1. lead cadmium oxide PbCdO$_2$ (Pmma, no. 51): r2SCAN+rVV10 (remark: doubtful) average DOS within approximately ±0.2 eV of the Fermi level 0.021 states/eV per atom
2. LaCr$_2$Cu$_4$ intermetallic (I4/mcm, no. 140): PBE volume per atom 17 Å³/atom
3. α-Bi$_2$Mg$_3$: PET-OMAD-S (machine-learned potential) (remark: without LO-TO splitting) highest phonon wavenumber at q = 0 (without LO–TO splitting) 223 1/cm
4. zirconium oxide ZrO$_2$ (Pbca, no. 61): PET-OMAD-S+D3(BJ) (machine-learned potential) volume per atom 13 Å³/atom [lab value: ZrO2 (P21/c): volume 11.70 Å³/atom (diffraction)]
5. lithium hafnium oxide Li$_8$HfO$_6$ (R$\bar{3}$, no. 148), +3.6% biaxial strain in the (0001) plane: PBE direction-averaged hole mass m$_h$ (harmonic mean) 1.276 m_e
6. cobalt germanide CoGe$_2$ (P$\bar{3}$m1, no. 164), at 4 GPa: r2SCAN+rVV10 average DOS within approximately ±0.2 eV of the Fermi level 0.571 states/eV per atom, mean carrier speed at the Fermi energy 4.196 10⁵ m/s
7. RbPdIn intermetallic (F$\bar{4}$3m, no. 216), at 1.5 GPa: PBE volume per atom 30 Å³/atom
8. BiSbSTe$_2$ (Cm, no. 8), -1.6% biaxial strain in the (100) plane: PBE+D3(BJ) volume per atom 29 Å³/atom
9. Mg2PCl (P-6m2): PBEsol formation enthalpy -1.0 eV/atom
10. gallium aluminum arsenide Ga$_2$AlAs$_3$ (Cc, no. 9): GFN1-xTB (tight binding) shear modulus (VRH average) 27.97 GPa, Young's modulus E in the Hill approximation 72.42 GPa, highest Γ-point phonon frequency of the simulation cell 327.4 1/cm, energy relative to the Imm2 ordering -0.087 meV per atom
11. In2GaSb3 (P3m1): r2SCAN volumetric mass density 5.555 g/cm^3, mean NN distance 2.746 Å, cell parameter a 4.537 Å, c 11.14 Å, mean bond length between the Sb site and its 4 nearest neighbours 2.782 Å
12. magnesium zinc oxide MgZnO$_2$ (R$\bar{3}$m, no. 166), +2% biaxial strain in the (0001) plane, other dimensions held: PBE mean NN distance 2.166 Å, d$_{min}$(Zn–first shell) 2.187 Å, maximum first-shell Zn–neighbour separation r$_{max}$ 2.197 Å
13. PbFI, sheet, +0.75% biaxial strain in its plane: vdW-DF-cx frequency of the lowest Γ-point optical mode (negative values denote imaginary frequencies) 42.96 1/cm
14. TiZrSrBaO$_6$ (Pmm2, no. 25): PBE calculated band gap E$_g$ 2.3 eV
15. Zn2SnSiO6 (R3), +3% biaxial strain in the (0001) plane: PBE electron band mass 0.22 m_e
16. potassium vanadium telluride KVTe$_2$ (R3m, no. 160): SevenNet-0 (machine-learned potential) B$_0$ 34 GPa
17. PbScPBr$_2$ (P$\bar{6}$m2, no. 187): LDA (remark: without LO-TO splitting) highest phonon wavenumber at q = 0 (without LO–TO splitting) 406 1/cm
18. cadmium mercury sulfide CdHg$_5$S$_6$ (P1, no. 1): r2SCAN volumetric mass density 7.359 g/cm^3, mean NN distance 2.394 Å, cell parameter a 4.150 Å, cell parameter along the b axis 7.388 Å, c 10.28 Å, mean bond length between the S site and its 4 nearest neighbours 2.757 Å
19. Sc2AlN3 (P-3m1), +2.4% uniaxial strain along [0001]: PBE mean ε$_{trans}$ -0.344 %
20. W$_2$S$_3$Se (P$\bar{3}$m1, no. 164), P-3m1 order with 20% unlike pairs: PBE+D3(BJ) volume per atom 18 Å³/atom
21. Au3Ag2Sn (C2/m), -1.2% biaxial strain in the (001) plane: PBEsol (remark: doubtful) strain energy per atom 4.091 meV per atom
22. gallium titanium oxide Ga$_2$TiO$_5$ (C2/c, no. 15), +1.6% uniaxial strain along [010], other dimensions held: optB88-vdW direction-averaged hole mass m$_h$ (harmonic mean) 1.077 m_e, strain energy per atom 2.725 meV per atom, uniaxial stress σ (positive in tension) 5.014 GPa
23. Ta$_2$WNbS$_3$Te$_3$Se$_2$ (P3m1, no. 156), -2% biaxial strain in the (0001) plane: rVV10 cell parameter a 3.427 Å, c 26.59 Å, volumetric mass density 7.831 g/cm^3, mean NN distance 2.605 Å, d$_{min}$(W–first shell) 2.580 Å, maximum first-shell W–neighbour separation r$_{max}$ 2.751 Å
24. HfSi$_5$C$_6$ (P3m1, no. 156): PBE direction-averaged hole mass m$_h$ (harmonic mean) 0.766 m_e